Simulation summary

Compound	Space group	System	Functional	Atomic volume [A^3/atom]	experiment
AlGa4InAs6	P3m1, #156	-	GFN1-xTB (tight binding)	23.9	-
Sn6GeSi9	R3m, #160	-	GFN1-xTB (tight binding)	26.1	-
B11 AgTi	P4/nmm, #129	-	PET-OMAD-S (machine-learned potential)	16.4	AgTi (P4/mmm): volume 17.17 Å³/atom (diffraction)
ScCo2Ge2	Pbcm	-	PBE	14.1	-
tin dioxide (SnO2)	I-42d, #122	-	SevenNet-l3i5+D3(BJ) (machine-learned potential)	22.2	SnO2 (P42/mnm): volume 11.91 Å³/atom (diffraction)
AlBNAs	P-6m2, #187	-	PET-MAD-S 1.6+D3(BJ) (machine-learned potential)	15.9	-
TiMoTe4	P4/mmm, #123	biaxially strained by +0.75% in the (001) plane	PBEsol	25.1	-
Sn2ZnMgO6	R3, #146	biaxially strained by -2% in the (0001) plane	PBEsol	11.1	-
AlFeCrSb	P21, #4	[001] axis strained uniaxially by +2%	PBE	15.5	-
magnesium chloride (MgCl2)	P42/mnm, #136	-	PBEsol	21.6	MgCl2 (P-3m1): volume 22.68 Å³/atom (diffraction)
Mo3NbS7Se	Pm, #6	biaxially strained by -3% in the (001) plane	r2SCAN+D3(BJ)	17.6	-
matlockite-type BaFCl	-	at 3 GPa	PET-OMAD-S+D3(BJ) (machine-learned potential)	20.8	BaFCl (P4/nmm) at ambient pressure: volume 23.25 Å³/atom (diffraction)
Al3Ga2P5	Imm2, #44	-	GFN1-xTB (tight binding)	21.8	-
MoW	Imma, #74	relaxed from Imma	PET-MAD-S 1.6 (machine-learned potential)	15.9	-
AlInO3	Cm, #8	biaxially strained by -1% in the (010) plane	MACE-MPA-0 (machine-learned potential)	11.6	-
Ni5CoO6	P-3m1, #164	biaxially strained by +2.4% in the (0001) plane	AM05	8.9	-
Hf2SrBaO6	P4/mmm, #123	biaxially strained by -1.5% in the (001) plane	PET-MAD-S 1.6+D3(BJ) (machine-learned potential)	13.8	-
InGa4P3As2	R3m	+1% biaxial strain in the (10-10) plane	GFN1-xTB (tight binding)	23.7	-
TiLi8O6	P63cm, #185	-	PBEsol	9.5	-
cotunnite-type SrH2	Pnma	-	vdW-DF-C09	14.4	volume 14.93 Å³/atom (293 K, diffraction)
AlGaPAs	P3m1, #156	-	PBEsol	21.5	-
MgS	F-43m	-	PET-OMat-S+D3(BJ) (machine-learned potential)	22.2	MgS (Fm-3m): volume 17.61 Å³/atom (diffraction)
AlSc3YN5	R3m, #160	-	PET-MAD-S 1.6 (machine-learned potential)	11.3	-
Mo2WTaSe8	Cm, #8	-	r2SCAN+rVV10	21.1	-
AlInN2	P3m1, #156	-	revPBE	13.4	-
B1 niobium carbide	-	-	SevenNet-l3i5 (machine-learned potential)	11.4	volume 11.16 Å³/atom (diffraction)
Sn2ZrTiO6	P4mm	-	PBE	14.3	-
GaAlSbBi	P3m1	-	PW91	32.0	-
rock-salt LaP	Fm-3m	-	PBE	27.7	volume 27.18 Å³/atom (diffraction)
Ti3HfO8	Cmmm, #65	biaxially strained by +1.5% in the (010) plane	PBE	11.4	-
Sr4As2O	I4/mmm	-	PBE	28.0	-
Al3Ga2N5	I-4m2, #119	at 6 GPa	r2SCAN	10.5	-